DFT results

[PBEsol+D3(BJ)] CaLi2 (I4_1/amd): density of states within about 0.4 eV of the Fermi level = 0.744 states/eV per atom
[DFT (r2SCAN)] B1 tantalum carbide: density of states within about 0.4 eV of the Fermi level = 0.298 states/eV per atom
[DFT (LDA)] MoRu3 (P6_3/mmc): density of states within about 0.4 eV of the Fermi level = 0.939 states/eV per atom
[DFT (r2SCAN)] Co3Fe2Ni3 (P-4m2), Li_Ni defect (next to 4 Co, 4 Fe and 4 Ni), 16.7% Li-doped: density of states within about 0.4 eV of the Fermi level = 0.680 states/eV per atom, spin polarisation near the Fermi level = -61.30 %, net spin moment of the cell = 25.08 μB, largest spin moment on one atom = 3.003 μB
[DFT (PBE)] MoW (P4/mmm), V_Mo× defect, +0.75% biaxial strain in the (001) plane, 32-atom supercell: density of states within about 0.4 eV of the Fermi level = 0.530 states/eV per atom
[r²SCAN+D3(BJ)] MgCdCu4 (I-4m2): density of states within about 0.4 eV of the Fermi level = 0.369 states/eV per atom
[DFT (PBEsol)] TiGeSb (P4/nmm): density of states within about 0.4 eV of the Fermi level = 0.454 states/eV per atom
[DFT (PBEsol)] Hf2N4TiZr (Pmmm), O_N defect (next to 4 Hf and 2 Ti), 1/16 substitution: density of states within about 0.4 eV of the Fermi level = 0.338 states/eV per atom
[DFT (PBEsol)] hexagonal niobium diboride, V_B× defect, supercell size: 24 atoms: density of states within about 0.4 eV of the Fermi level = 0.273 states/eV per atom
[r²SCAN+rVV10] I2InP2V (P-6m2), Te_I defect, 1/8 substitution: density of states within about 0.4 eV of the Fermi level = 0.499 states/eV per atom
[DFT (PBE)] N3NbTa2 (P-6m2), V_N× defect (next to 3 Nb and 3 Ta), supercell size: 24 atoms: density of states within about 0.4 eV of the Fermi level = 0.255 states/eV per atom
[PBE+D3] CGe3 (P3m1): density of states within about 0.4 eV of the Fermi level = 0.163 states/eV per atom
[DFT (PBEsol)] MnP-type iron monophosphide: density of states within about 0.4 eV of the Fermi level = 0.454 states/eV per atom, largest spin moment on one atom = 0.558 μB [observed: ordered moment 0.46 μB (MnP-type orthorhombic, helimagnetic, for Fe, neutron diffraction)]
[DFT (PBEsol)] CdHgTe2 (P4/mmm): density of states within about 0.4 eV of the Fermi level = 0.420 states/eV per atom
[DFT (PBE)] Hf3Zr2N5 (C2/m), O substituting for N (site 2 of 3), 1 in 15: density of states within about 0.4 eV of the Fermi level = 0.313 states/eV per atom
[DFT (PBEsol)] Ge3Si3C2 (P3m1), neutral Ge vacancy (next to 1 C), 32-atom cell: density of states within about 0.4 eV of the Fermi level = 0.150 states/eV per atom
[PBE+D3(BJ)] SSeSn2Te2 (P3m1): density of states within about 0.4 eV of the Fermi level = 0.377 states/eV per atom
[DFT (PBE)] HfReS2Se2 (P-6m2), P substituting for Se, under +2.4% of biaxial strain in the (0001) plane (on the ordered crystal's own axes), 1 in 8: density of states within about 0.4 eV of the Fermi level = 0.430 states/eV per atom
[DFT (LDA)] AgLiNb2Te6 (C2/m): density of states within about 0.4 eV of the Fermi level = 0.275 states/eV per atom
[rev-vdW-DF2] NbS2Te2W (P-6m2): density of states within about 0.4 eV of the Fermi level = 0.512 states/eV per atom
[DFT (PBEsol)] HfS4W (Imma): density of states within about 0.4 eV of the Fermi level = 0.442 states/eV per atom
[DFT (LDA)] Al2Cu (P-3m1), neutral Cu vacancy, 27-atom cell: density of states within about 0.4 eV of the Fermi level = 0.275 states/eV per atom
[DFT (PBEsol)] PtTe (R-3m), Te_i× defect, supercell size: 28 atoms: density of states within about 0.4 eV of the Fermi level = 0.449 states/eV per atom
[PBE+D3(BJ)] CdO4Sn3, Ag_Sn defect (site 2 of 2) in a sheet, 16.7% Ag-doped: density of states within about 0.4 eV of the Fermi level = 0.274 states/eV per atom
[DFT (PBEsol)] PdPtSTe (Pmm2), V_Te× defect, supercell size: 32 atoms: density of states within about 0.4 eV of the Fermi level = 0.313 states/eV per atom
[DFT (PBEsol)] AsFe2Li2P (P4mm), Cr_Fe defect, 1/8 substitution: density of states within about 0.4 eV of the Fermi level = 0.583 states/eV per atom, spin polarisation near the Fermi level = -20.70 %, net spin moment of the cell = 3.246 μB, largest spin moment on one atom = 1.191 μB
[DFT (PBE)] NbWGeSi3 (Pm): density of states within about 0.4 eV of the Fermi level = 0.267 states/eV per atom
[DFT (r2SCAN)] HfN5Zr4 (I4/m), V_Zr× defect, supercell size: 30 atoms: density of states within about 0.4 eV of the Fermi level = 0.250 states/eV per atom
[DFT (PBEsol)] AlB2Re2 (Cmmm), C_i× defect, supercell size: 25 atoms: density of states within about 0.4 eV of the Fermi level = 0.350 states/eV per atom
[DFT (r2SCAN)] Ir2NbO8W (Cmmm), V_Ir× defect, supercell size: 24 atoms (remark: doubtful): density of states within about 0.4 eV of the Fermi level = 0.353 states/eV per atom
[DFT (PBE)] IrO8Ru3 (C2/m), V_Ru× defect (site 2 of 2), supercell size: 24 atoms: density of states within about 0.4 eV of the Fermi level = 0.620 states/eV per atom
[DFT (r2SCAN)] Si8TaTi3 (Amm2), Sb_Si defect (next to 4 Si, 1 Ta and 3 Ti), 12.5% Sb-doped: density of states within about 0.4 eV of the Fermi level = 0.449 states/eV per atom